Simulation summary

At the r2SCAN+D4 level, Na₂Be₄(B₂O₅)(BO₃)₂ (space group P1, no. 1) shows an atomic volume of 9.5 Å³ per atom. At the SCAN level, cubic barium fluoride shows a lattice parameter a of 6.179 Å. Experimentally, it has a = 6.2 Å (298 K). At the PET-MAD (a learned potential that was trained on r2SCAN), at its own relaxed structure and not DFT's level, B2 HfRu shows an E_form of -0.88 eV atom⁻¹. When it is measured, the formation enthalpy is -0.9514 eV/atom (calorimetry). At the r2SCAN-L level, Bi₆Cu₃S₁₀I (space group Pnma, no. 62) shows an E_form of -0.40 eV atom⁻¹.